1. GeSe (F-43m), at 2 GPa: SCAN computed bandgap energy 0.00 eV; vs lab value: GeSe (Pnma) at ambient pressure: band gap 1.0 eV (single crystal, optical absorption)